tetragonal CaNiCuSi2 in I-4m2 by r2SCAN meta-GGA -> formation energy from the elements -0.52 eV atom⁻¹
monoclinic Rb2SnO2 in P21/m by r2SCAN meta-GGA -> V/N 25.8 Å³/atom; vs experimental value: Rb2SnO2 (P212121): volume = 24.10 Å³/atom (diffraction)